Calculated properties

When SiO2 in C2/c (+0.8% uniaxial strain along [001]) is calculated with BKS (force field) (remark: doubtful: it relaxed to a cell whose proportions differ from the given one's by over 8%), the energy relative to the unstrained cell is 0.214 meV/atom and the uniaxial stress, positive in tension is 0.616 GPa.
We ran vdW-DF2 on LiZn₅O₃F₅ in R3m and found that its volume is 12.5 Å³ per atom.
We ran PBEsol on ordered NiGe₀.₅Si₀.₅ in Pmn2₁ (under uniaxial strain of +2% in the [010] direction) and found that its volume is 12.5 Å³ per atom.
When an atomically thin sheet of ordered Sb₂Se₁.₅Te₁.₅ (uniaxial ε = +2.25% along the shortest lattice translation) is calculated with PBEsol, the ionization potential is 5.31 eV.
We ran HSE06 on Na2FeO4 in Cmcm (-1.6% biaxial strain in the (001) plane) and found that its largest spin moment on one atom is 1.489 μB.
When intermetallic LiAuCu in Imma is calculated with LAK, the volume is 17.0 Å³ per atom.
We ran PBEsol on LuCuS2 in P3m1 and found that its lowest optical phonon at the zone centre (negative if imaginary) is 87.17 cm⁻¹.
We ran PBE on NaNbO3 in R3c and found that its mean electronic relative permittivity is 5.142, its long-wavelength refractive index (mean over directions) is 2.268 and its birefringence (extraordinary less ordinary index) is -0.094.
When Ag₂S (silver sulfide) in Fm3̄m (keeping the Na₂S lattice) is calculated with PBE+D3(BJ) (remark: without LO-TO splitting), the top optical phonon is 46 cm⁻¹.
We ran MACE-MPA-0 (machine-learned potential) on Co2PBr in P-6m2 (-1.5% biaxial strain in the (0001) plane, other dimensions held) and found that its lowest optical phonon at the zone centre (negative if imaginary) is 69.62 cm⁻¹.
We ran PET-OMat-S (machine-learned potential) on intermetallic Cu₂TaCo₃ in Cm and found that its volume is 12.3 Å³ per atom.
When cubic perovskite PbSnO₃ is calculated with PBE (remark: doubtful), the computed smallest direct gap is 2.021 eV. As measured, PbSnO3 (Fd-3m) has a band gap of 2.8 eV (powder, UV-vis diffuse reflectance).
We ran HSE06@PBE on CdZn₂S₂Te in Imm2 and found that its computed smallest direct gap is 1.366 eV.
When Pb₃Se₂Te in C2/c is calculated with r2SCAN, the lattice constant a is 7.702 Å, the lattice constant b is 13.40 Å, the lattice constant c is 7.716 Å, the density is 8.029 g/cm³, the mean distance to the nearest neighbour is 3.095 Å and the β of the conventional cell is 109.5 °.
We ran PBEsol on NbWMo in P3m1 and found that its mean Fermi velocity is 7.717 10⁵ m/s.
We ran PET-OMAD-S (machine-learned potential) on NiAu₂O₄ (nickel gold oxide) in I4₁/a and found that its lowest optical phonon at the zone centre (negative if imaginary) is 104.9 cm⁻¹.
We ran LDA on intermetallic Ti₂NiAl₅ in P2 (at p = 4 GPa) and found that its volume is 14.2 Å³ per atom.
When GaAlNP in P3m1 is calculated with PET-OMat-S (machine-learned potential), the bulk modulus is 100 GPa.
We ran EAM (force field) on intermetallic Mo₃Ti in Pm3̄n and found that its longitudinal speed of sound in a polycrystal is 6.625 km/s, its transverse speed of sound in a polycrystal is 3.597 km/s and its elastic Debye temperature is 470.7 K.
When SrLuCuS₃ (strontium lutetium copper sulfide) in Cmcm is calculated with PBE, the computed band gap is 1.34 eV.
When Cu3PdN in Pm-3m (+3% biaxial strain in the (110) plane, other dimensions held) is calculated with WC, the density of states within about 0.2 eV of the Fermi level is 0.115 states/eV per atom and the energy relative to the unstrained cell is 21.66 meV/atom.
When Rb₃BrI₂ in P3̄m1 is calculated with MACE-MPA-0 (machine-learned potential), the elastic constant C44 is 7.04 GPa, the Poisson's ratio (Hill average) is 0.295, the longitudinal speed of sound in a polycrystal is 2.248 km/s, the transverse speed of sound in a polycrystal is 1.212 km/s and the elastic Debye temperature is 110.4 K.
When TaSnSe₄ (tantalum tin selenide) in P2/m (under uniaxial strain of +4.5% in the [001] direction) is calculated with LDA (remark: doubtful: it includes the strain energy of another functional's geometry), the energy relative to the unstrained cell is 15.87 meV/atom.
We ran PBEsol on Ba2FeSnO6 in P4/mmm (remark: doubtful) and found that its density of states within about 0.2 eV of the Fermi level is 0.100 states/eV per atom and its spin polarisation near the Fermi level is 11.10 %.
We ran r2SCAN on CsGeBr2I in Amm2 and found that its mean electron mass is 0.14 electron masses.
We ran PBE on AgAlO2 in P63/mmc and found that its volume is 11.4 Å³ per atom. In the lab, it shows a volume of 11.09 Å³/atom (diffraction).
We ran PBEsol on BaPbZr₂O₆ (barium lead zirconium oxide) in P4/mmm (under uniaxial strain of +3% in the [110] direction) (remark: doubtful) and found that its hole mass (harmonic mean over directions) is 1.536 m_e.
When ReMoWO₉ (rhenium molybdenum tungsten oxide) in P3m1 is calculated with PET-MAD-S 1.6 (machine-learned potential), the volume is 13.5 Å³ per atom.
When CoNbSe₄ (cobalt niobium selenide) in P6̄m2 (biaxial ε∥ = -0.5%, (0001) plane) is calculated with rev-vdW-DF2, the volume is 19.5 Å³ per atom.
We ran PBE on MnO₂ (manganese oxide) in P4₂nm and found that its volume is 9.4 Å³ per atom. When MnO2 (P42/mnm) is measured, the volume is 9.26 Å³/atom (diffraction).
When ordered Cs₀.₇₅Rb₀.₂₅Cl in Cmmm (biaxial ε∥ = -1%, (001) plane) is calculated with PET-OMat-S (machine-learned potential), the energy relative to the unstrained cell is 0.857 meV/atom and the mean in-plane stress, positive in tension is -0.387 GPa.
We ran HSE06@PBE on h-BN in P6₃/mmc and found that its computed band gap is 4.78 eV. Experiment gives BN (P63/mmc) a band gap of 6.4 eV (hexagonal, approximate).